Simulation summary

SrMg2Sb2O8 (space group R-3), +0.75% biaxial strain in the (0001) plane / hybrid DFT (HSE06) / calculated minimum vertical band gap 3.833 eV / directionally averaged hole effective mass (harmonic mean) 2.739 m0 / energy difference ΔE with respect to the unstrained lattice 0.775 meV atom⁻¹ / avg. in-plane stress (+ = tension) 1.296 GPa
cubic SrZnYTaO6 (space group No. 216) / B3LYP / calculated minimum vertical band gap 4.807 eV
P (space group R-3m), +2.4% uniaxial strain along [0001], other dimensions held / HSE06+D3 / calculated minimum vertical band gap 4.178 eV / energy difference ΔE with respect to the unstrained lattice 0.332 meV atom⁻¹ / longitudinal stress in uniaxial tension (+) or compression (−) 0.175 GPa; vs experiment: unstrained P (black phosphorus (orthorhombic), Cmce): band gap = 0.33 eV (4.4 K, scanning tunneling spectroscopy)
tetragonal KTlCl4 (space group No. 88), +3% biaxial strain in the (100) plane / evGW@r2SCAN / calculated minimum vertical band gap 6.071 eV
monoclinic C6Cl2N2S4 (space group No. 14), at 6 GPa / GAM / calculated minimum vertical band gap 0.720 eV
triclinic C14H8Hg2I4S6 (space group No. 2), +2.25% biaxial strain in the (001) plane / r2SCANh / calculated minimum vertical band gap 2.755 eV
SrAg2S2 (space group C2/c) / B1WC / calculated minimum vertical band gap 1.822 eV
monoclinic C4H10Cl2N6O4Zn (space group No. 14), at 2 GPa / DD-RSH-CAM / calculated minimum vertical band gap 8.588 eV
orthorhombic NaAgSe (space group No. 67) / hybrid DFT (HSE06) / calculated minimum vertical band gap 3.361 eV
α-WO3 (space group No. 129) / hybrid DFT (HSE06) / calculated minimum vertical band gap 1.730 eV; vs experiment: WO3 (P21/c): smallest direct gap = 3.5 eV (direct optical gap, photoelectrochemical)
monoclinic C14H8S6 (space group No. 14), at 3 GPa / r2SCAN+D3(BJ) / calculated minimum vertical band gap 1.236 eV
orthorhombic BeBr2 (space group No. 72) / HSE06@PBE / calculated minimum vertical band gap 6.632 eV
cubic RaCaScSbO6 (space group No. 216) / RS-DDH / calculated minimum vertical band gap 5.902 eV
wurtzite InSb / hybrid DFT (HSE06) (remark: doubtful: the gap is so narrow that the bands may be crossed or inverted) / calculated minimum vertical band gap 0.109 eV; vs experiment: InSb (zinc blende, F-43m): band gap = 0.17 eV (300 K, FTIR transmittance)
BaHg2P2 (space group P-3m1), on the lattice of RaHg2P2 / MGGAC (remark: doubtful: the gap is so narrow that the bands may be crossed or inverted) / calculated minimum vertical band gap 0.245 eV
C9H7P3 (space group P-1), +2% biaxial strain in the (001) plane / HSE06+D3 / calculated minimum vertical band gap 1.936 eV / energy difference ΔE with respect to the unstrained lattice -0.235 meV atom⁻¹ / avg. in-plane stress (+ = tension) 0.204 GPa